DFT-PBE predicts that CoNbP in Pnma, orthorhombic has a volume of 13 Å³/atom.

DFT-PBEsol gives AlNaS2 in I41/amd, tetragonal a lowest optical phonon at the zone centre (negative if imaginary) of -183.0 cm⁻¹, a mean electronic relative permittivity of 6.219, a long-wavelength refractive index (mean over directions) of 2.494 and a birefringence (extraordinary less ordinary index) of -0.109.

DFT-r2SCAN predicts that wurtzite HgS (-3.6% strain applied along the [11-20] axis) has a calculated band gap of 0.0 eV. When unstrained HgS (P3221) is measured, the band gap is 2.0 eV.

PBE+D3(BJ) predicts that BiAgCl4 in C2/m, monoclinic has a volume of 28 Å³/atom.